Computed values

crystal & symmetry & functional & result & measured \\
\hline
CrAg$_2$O$_4$ & Pnma, No. 62 & optB88-vdW & unit cell dimension a 10.045 Å; cell parameter along the b axis 6.954 Å; c-axis length 5.588 Å & a = 10.065, b = 7.013, c = 5.538 Å (powder X-ray diffraction, on the paper's own axes) \\
Y2C electride & R-3m & vdW-DF-cx & unit cell dimension a 3.577 Å; c-axis length 18.299 Å & a = 3.625, c = 17.964 Å (diffraction) \\
Rh$_3$Ce & Pm-3m, No. 221 & BEEF-vdW & unit cell dimension a 4.091 Å & a = 4.02 Å (Cu3Au type) \\
cubic Na$_2$S & - & r²SCAN-L & unit cell dimension a 6.466 Å & a = 6.539 Å (antifluorite) \\
CuLaOS & P4/nmm, No. 129 & revPBE+D3 & unit cell dimension a 3.942 Å; c-axis length 8.325 Å & a = 4, c = 8.53 Å \\
zinc-blende GaAs & F-43m & LDA & unit cell dimension a 5.602 Å & a = 5.653 Å (cubic zinc blende, XRD peak at bulk reference position) \\
orthorhombic HfPbO$_3$ & Pbam, No. 55 & revPBE & unit cell dimension a 5.980 Å; cell parameter along the b axis 11.885 Å; c-axis length 8.317 Å & a = 5.856, b = 11.729, c = 8.212 Å (100 K, diffraction, on the paper's own axes) \\
orthorhombic Ru$_2$Si$_3$ & - & PBE+D3 & unit cell dimension a 11.003 Å; cell parameter along the b axis 8.934 Å; c-axis length 5.511 Å & a = 10.991, b = 8.905, c = 5.495 Å (diffraction, on the paper's own axes) \\
GaZr$_2$ & I4/mcm, No. 140 & r²SCAN & unit cell dimension a 6.705 Å; c-axis length 5.430 Å & a = 6.712, c = 5.443 Å (CuAl2 type) \\
BiCsGeS$_4$ & P2$_1$/c, No. 14 & r²SCANh & unit cell dimension a 6.639 Å; cell parameter along the b axis 7.006 Å; c-axis length 19.267 Å; β 111.39 degrees & - \\
α-MoSi$_2$ & - & r²SCANh & unit cell dimension a 3.193 Å; c-axis length 7.796 Å & a = 3.205, c = 7.845 Å (C11b) \\
In$_3$Pd$_2$ & P-3m1, No. 164 & LAK & unit cell dimension a 4.665 Å; c-axis length 5.699 Å & a = 4.52, c = 5.49 Å (D5_13) \\
AlB2-type CrB$_2$ & - & HSE06+D3 & unit cell dimension a 2.956 Å; c-axis length 3.040 Å & a = 2.97, c = 3.07 Å (hexagonal) \\
monoclinic W$_{18}$O$_{49}$ & - & PBE+D3 & unit cell dimension a 14.118 Å; cell parameter along the b axis 3.802 Å; c-axis length 17.798 Å; β 110.61 degrees & a = 18.334, b = 3.786, c = 14.044 Å (diffraction structure determination, on the paper's own axes) \\
LaB$_6$ & Pm-3m, No. 221 & PBE & unit cell dimension a 4.155 Å & a = 4.15 Å (D2_1 (CaB6 type)) \\
calcite-type FeBO$_3$ & - & r²SCANh & unit cell dimension a 4.614 Å; c-axis length 14.466 Å & a = 4.626, c = 14.493 Å (diffraction) \\